PBEsol+D3(BJ)+SOC predicts that AgCuAl (Imm2) (at 6 GPa) has a density of electronic states g(E) within roughly 0.2 eV on either side of the Fermi level of 0.218 states/eV per atom and an average vF of 10.99 10⁵ m/s.
Tersoff (force field) gives wurtzite carborundum ([0001] axis strained uniaxially by -1%) an energy difference ΔE with respect to the unstrained lattice of 1.778 meV atom⁻¹ and a σ_uniaxial (tensile > 0) of -5.676 GPa.
When Cu2HgI4 (I-42m) is measured, the band gap is 1.96 eV (film, optical measurement). GFN1-xTB (tight binding) gives tetragonal cuprous mercuric iodide ((100) in-plane biaxial strain of +2.4%) a calculated lowest direct bandgap of 2.843 eV.
revPBE predicts that LuNi5 (P6/mmm) (+2.4% biaxial strain in the (11-20) plane, other dimensions held) has a net magnetic moment μ of 0.25 μB per atom.